{"compound": "LiGaGe2N4", "space_group": "Pmn21", "system": "temperature: 300", "method": "r2SCAN", "lattice thermal conductivity in its best direction at 300 K by the Boltzmann equation in r2SCAN [W/(m K)]": 75.29, "mean lattice thermal conductivity with one isotope of each element at 300 K by the Boltzmann equation in r2SCAN [W/(m K)]": 73.35, "share of the heat-carrying phonons' scattering that is by four-phonon collisions at 300 K by the Boltzmann equation in r2SCAN [%]": 1.9, "free path beyond which half of the heat is carried at 300 K by the Boltzmann equation in r2SCAN [nm]": 306.5, "lattice thermal conductivity along a at 300 K by the Boltzmann equation in r2SCAN [W/(m K)]": 70.13, "lattice thermal conductivity along b at 300 K by the Boltzmann equation in r2SCAN [W/(m K)]": 52.53}
{"compound": "monoclinic Cs2ZnSnTe4", "space_group": "C2/c", "system": "temperature: 300", "method": "r2SCAN+rVV10", "lattice thermal conductivity in its best direction at 300 K by the Boltzmann equation in r2SCAN [W/(m K)]": 0.31, "mean lattice thermal conductivity with one isotope of each element at 300 K by the Boltzmann equation in r2SCAN [W/(m K)]": 0.27, "share of the heat-carrying phonons' scattering that is by four-phonon collisions at 300 K by the Boltzmann equation in r2SCAN [%]": 20.5, "free path beyond which half of the heat is carried at 300 K by the Boltzmann equation in r2SCAN [nm]": 13.8, "lattice thermal conductivity along a at 300 K by the Boltzmann equation in r2SCAN [W/(m K)]": 0.30, "lattice thermal conductivity along b at 300 K by the Boltzmann equation in r2SCAN [W/(m K)]": 0.29}
{"compound": "Zn2AuInTe4", "space_group": "I-4", "method": "r2SCAN", "lattice thermal conductivity in its best direction at 300 K by the Boltzmann equation in r2SCAN [W/(m K)]": 1.04}
{"compound": "orthorhombic CsRbCdSiSe4", "space_group": "I222", "method": "r2SCAN+rVV10", "lattice thermal conductivity in its best direction at 300 K by the Boltzmann equation in r2SCAN [W/(m K)]": 1.37}
{"compound": "tetragonal ordered InAs0.5P0.5", "space_group": "I-42d", "system": "temperature: 300", "method": "r2SCAN+rVV10", "lattice thermal conductivity in its best direction at 300 K by the Boltzmann equation in r2SCAN [W/(m K)]": 35.47, "mean lattice thermal conductivity with one isotope of each element at 300 K by the Boltzmann equation in r2SCAN [W/(m K)]": 35.20, "share of the heat-carrying phonons' scattering that is by four-phonon collisions at 300 K by the Boltzmann equation in r2SCAN [%]": 33.0, "free path beyond which half of the heat is carried at 300 K by the Boltzmann equation in r2SCAN [nm]": 890.0, "lattice thermal conductivity along a at 300 K by the Boltzmann equation in r2SCAN [W/(m K)]": 35.47, "lattice thermal conductivity along b at 300 K by the Boltzmann equation in r2SCAN [W/(m K)]": 35.47}
{"compound": "orthorhombic Ba3GaN3", "space_group": "Pnma", "system": "temperature: 300", "method": "r2SCAN", "lattice thermal conductivity in its best direction at 300 K by the Boltzmann equation in r2SCAN [W/(m K)]": 1.78, "mean lattice thermal conductivity with one isotope of each element at 300 K by the Boltzmann equation in r2SCAN [W/(m K)]": 1.37, "share of the heat-carrying phonons' scattering that is by four-phonon collisions at 300 K by the Boltzmann equation in r2SCAN [%]": 6.5, "free path beyond which half of the heat is carried at 300 K by the Boltzmann equation in r2SCAN [nm]": 16.8, "lattice thermal conductivity along a at 300 K by the Boltzmann equation in r2SCAN [W/(m K)]": 1.34, "lattice thermal conductivity along b at 300 K by the Boltzmann equation in r2SCAN [W/(m K)]": 1.78}
{"compound": "cubic AgIn5S8", "space_group": "F-43m", "system": "temperature: 300", "method": "r2SCAN", "lattice thermal conductivity in its best direction at 300 K by the Boltzmann equation in r2SCAN [W/(m K)]": 2.29, "mean lattice thermal conductivity with one isotope of each element at 300 K by the Boltzmann equation in r2SCAN [W/(m K)]": 2.29, "share of the heat-carrying phonons' scattering that is by four-phonon collisions at 300 K by the Boltzmann equation in r2SCAN [%]": 9.4, "free path beyond which half of the heat is carried at 300 K by the Boltzmann equation in r2SCAN [nm]": 56.7, "lattice thermal conductivity along a at 300 K by the Boltzmann equation in r2SCAN [W/(m K)]": 2.29, "lattice thermal conductivity along b at 300 K by the Boltzmann equation in r2SCAN [W/(m K)]": 2.29, "experimental value": "AgIn5S8 (alloy, Fd-3m): thermal conductivity 2.6 W/(m K) (300 K, absolute steady-state method)"}
{"compound": "orthorhombic Cs2Cd3Te4", "space_group": "Ibam", "system": "temperature: 300", "method": "r2SCAN+rVV10", "lattice thermal conductivity in its best direction at 300 K by the Boltzmann equation in r2SCAN [W/(m K)]": 0.58, "mean lattice thermal conductivity with one isotope of each element at 300 K by the Boltzmann equation in r2SCAN [W/(m K)]": 0.53, "share of the heat-carrying phonons' scattering that is by four-phonon collisions at 300 K by the Boltzmann equation in r2SCAN [%]": 14.7, "free path beyond which half of the heat is carried at 300 K by the Boltzmann equation in r2SCAN [nm]": 11.9, "lattice thermal conductivity along a at 300 K by the Boltzmann equation in r2SCAN [W/(m K)]": 0.56, "lattice thermal conductivity along b at 300 K by the Boltzmann equation in r2SCAN [W/(m K)]": 0.58}